- strontium disilicide (P6/mmm): r2SCAN meta-GGA volume 23 Å³ per atom; vs expt.: SrSi2 (P4132): volume = 23.26 Å³/atom (diffraction)
- RhRuAl2 (P4/mmm): DFT (PBE) enthalpy of formation -0.9 eV atom⁻¹
- Na2PdC2 (P-3m1), -2% biaxial strain in the (0001) plane: GLLB-SC conduction-band effective mass 0.30 m_0
- HfPdSi (hafnium palladium silicide) (Pnma): DFT (PBE) volume 16 Å³ per atom; vs expt.: volume = 16.05 Å³/atom (diffraction)
- ordered ZnSe₀.₅Te₀.₅ (Pmc2₁): MACE-MPA-0 (machine-learned potential) ΔE relative to the P3m1 configuration -9.827 meV atom⁻¹
- InGa4P4Sb (R3m), -1% uniaxial strain along [0001]: DFT (PBEsol) volume 23 Å³ per atom
- NbW3 (P2/m): DFT (PBE) volumetric mass density 16.18 g cm⁻³, average distance from each atom to its closest neighbor 2.772 angstrom, unit cell dimension a 2.777 angstrom, b 4.541 angstrom, lattice parameter c 5.324 angstrom, conventional unit-cell parameter β 100.1 °
- rock-salt ZrN (Fm-3m), +2% biaxial strain in the (001) plane: PET-OMAD-S (machine-learned potential) lowest q = 0 optical phonon frequency ν_opt (minus sign if imaginary) 445.5 1/cm
- HfNb₂N₃ (hafnium niobium nitride) (P4/mmm), under 4.5 GPa: DFT (PBEsol) volume 11 Å³ per atom
- ordered Hf₀.₅Zr₀.₅I₄ (P2): PET-MAD-S 1.6+D3(BJ) (machine-learned potential) modulus of rigidity (Hill average) 8.07 GPa, E_Hill 19.74 GPa, νH 0.224
- lithium indium oxide (Cmmm): DFT (PBE) conduction-band effective mass 0.29 m_0
- Sn4ZnSe5 (I4/mmm), at 2 GPa: PET-OMAD-S (machine-learned potential) volume 24 Å³ per atom